DFT results

NaNbO3 [P4mm] / r2SCAN+U / cell volume per atom 12.5 Å³ per atom [experiment: NaNbO3 (Pbcm): volume = 11.88 Å³/atom (diffraction)]
Zr2VCr2Al [Cmcm] / r2SCAN / cell volume per atom 17.2 Å³ per atom
Ac2FeCrO6 [No. 148] / r2SCANh / computed E_gap 2.66 eV
MnZrW2I12 [P2/m] / r2SCAN+U+rVV10 / formation energy from the elements -0.59 eV atom⁻¹
ZnMnO(PO4) [No. 15] / r2SCAN+U / formation energy from the elements -2.19 eV atom⁻¹
Li4TeO4 [No. 12] / r2SCAN / computed E_gap 1.32 eV
Nb3Sb7 [Im-3m] / r2SCAN / ρ 7.81 g/cc / cohesive energy per atom 3.79 eV atom⁻¹ / density of states at the Fermi level 0.893 per eV per atom
YCo4B4 [No. 137] / r2SCAN (remark: the magnetic order is undecided) / maximum local magnetic moment 0.64 Bohr magnetons / volume magnetization μ_0M 0.00 T / magnitude of the spin polarisation of the Fermi-level density of states 0.0 % / energy by which FM order is favored over the best competing order -1 meV per magnetic atom
KCuHfS3 [No. 63] / HSE06 / computed min. direct gap 1.69 eV [experiment: band gap = 1.7 eV (powder, diffuse reflectance)]
AgInSi2As4 [No. 82] / r2SCAN / electronic dielectric permittivity ε_el (r2SCAN meta-GGA) 13.59
Rb6(O2)Br4 [No. 167] / HSE06 / computed E_gap 2.31 eV
CaRhPdP2 [No. 119] / r2SCAN / net magnetic moment μ 0.00 μB/atom
RbNbTeO6 [No. 149] / r2SCAN+rVV10 / cell volume per atom 16.6 Å³ per atom
Nb2SeI5 [No. 9] / r2SCAN+rVV10 / formation energy from the elements -0.65 eV atom⁻¹
titanium orthosilicate [No. 109] / HSE06 / computed E_gap 3.43 eV
SnI2F2 [No. 13] / HSE06 / computed E_gap 2.00 eV
Pd6Au2B [No. 164] / r2SCAN / formation energy from the elements -0.21 eV atom⁻¹
Te6Br2Cl2 [No. 2] / r2SCAN+D4 / computed E_gap 0.96 eV
CsInBr3 [No. 14] / r2SCAN+rVV10 / computed E_gap 3.29 eV
L11 CoPt / PBE / formation energy from the elements -0.03 eV atom⁻¹ [experiment: CoPt (P4/mmm): formation enthalpy = -25 kJ/mol (thermochemical compilation)]
AuSnAs [No. 5] / r2SCAN / ρ 8.59 g/cc / decomposition energy ΔE_d (compound minus competing phases) -11 meV atom⁻¹ / cohesive energy per atom 3.28 eV atom⁻¹
sodium metaantimonite [No. 15] / PBE / cell volume per atom 16.3 Å³ per atom
Rb2LiCrF5 [No. 139] / r2SCAN+U+rVV10 / maximum local magnetic moment 2.96 Bohr magnetons / volume magnetization μ_0M 0.00 T / energy by which FM order is favored over the best competing order -59 meV per magnetic atom
CoOsF6 [P-1] / r2SCAN+U / ρ 5.94 g/cc / decomposition energy ΔE_d (compound minus competing phases) 47 meV atom⁻¹
SrCaFe2O6 [No. 8] / r2SCAN / formation energy from the elements -2.26 eV atom⁻¹
tetragonal potassium trifluorochromate(II) / r2SCAN+U+rVV10 / ρ 3.41 g/cc / decomposition energy ΔE_d (compound minus competing phases) 46 meV atom⁻¹
Cs2HfS3 [No. 63] / r2SCAN / formation energy from the elements -1.77 eV atom⁻¹
Sr2Fe2O5 [No. 26] / r2SCAN / ρ 5.00 g/cc / decomposition energy ΔE_d (compound minus competing phases) 8 meV atom⁻¹ / cohesive energy per atom 5.39 eV atom⁻¹
PbSnS3 [No. 62] / HSE06 / computed min. direct gap 1.79 eV [experiment: band gap = 1.05 eV (orthorhombic)]
K2ZnTiO4 [No. 82] / r2SCANh / computed E_gap 5.12 eV
Hf5Ga4Pb [No. 83] / r2SCAN / computed E_gap 0.00 eV
BaMgMn4As4 [No. 107] / r2SCAN / cell volume per atom 22.1 Å³ per atom